{"compound": "ordered In0.5GaAl0.5O3", "space_group": "Cm", "system": "neutral oxygen vacancy defect (VO) (next to 2 Al and 1 Ga), supercell size: 30 atoms", "method": "PBE", "mean outward shift of the defect site's first shell of neighbours [Å]": 0.090, "largest shift of a host atom [Å]": 0.295}
{"compound": "SnGe2O6", "space_group": "C2", "method": "optB86b-vdW", "remark": "doubtful: it includes the strain energy of another functional's geometry", "energy of mixing from GeO2 and SnO2 in the R32 structure [meV/atom]": -5.764}
{"compound": "lithium metaborate (110)", "space_group": "I-42d", "system": "film thickness 6.0 Å", "method": "PBEsol+D3", "electron affinity [eV]": 0.70}
{"compound": "PbAg4SrO4", "space_group": "C2", "system": "phosphorus dopant on an oxygen site (PO) (3-fold site), 1 out of 12", "method": "r2SCAN+rVV10", "net spin moment of the cell [μB]": 1, "largest spin moment on one atom [μB]": 0.237}
{"compound": "Ni3Fe2 (100)", "space_group": "C2/m", "system": "film thickness 10.6 Å", "method": "r2SCAN", "remark": "doubtful: it includes the strain energy of another functional's geometry", "surface energy [J/m2]": 2.48}
{"compound": "hcp hafnium (10-10)", "system": "film thickness 21.9 Å", "lab value": "Hf (P63/mmc): work function = 3.6 eV (thermionic)", "method": "rev-vdW-DF2", "work function [eV]": 4.14}
{"compound": "tin dioxide", "system": "(110) slab, ca. 7 Å thick, outermost tin exchanged for hafnium", "method": "HSEsol", "computed band gap [eV]": 3.12}
{"compound": "Hf4CN3", "space_group": "Cmmm", "system": "neutral nitrogen vacancy defect (VN) (site 2 of 2), supercell size: 32 atoms", "method": "PBE", "mean outward shift of the defect site's first shell of neighbours [Å]": 0.054, "largest shift of a host atom [Å]": 0.068}
{"compound": "PtSnTeSSe2", "system": "neutral tellurium vacancy defect (VTe) in a sheet, 36-atom cell, chemical potentials of the pure elements", "method": "PBE", "remark": "doubtful: it includes the strain energy of another functional's geometry", "formation energy [eV]": 1.37}
{"compound": "ordered Sn0.1Ge0.9", "space_group": "Cm", "method": "PBE", "density of states within about 0.4 eV of the Fermi level [states/eV per atom]": 0.060}
{"compound": "TlPbI3", "space_group": "Cmcm", "lab value": "volume = 40.81 Å³/atom (diffraction)", "method": "PET-OMAD-S (machine-learned potential)", "volume [Å³/atom]": 39.6}
{"compound": "Ag6Au (11-20)", "space_group": "R-3", "system": "film thickness 11.4 Å", "method": "EAM (force field)", "surface energy [J/m2]": 1.11}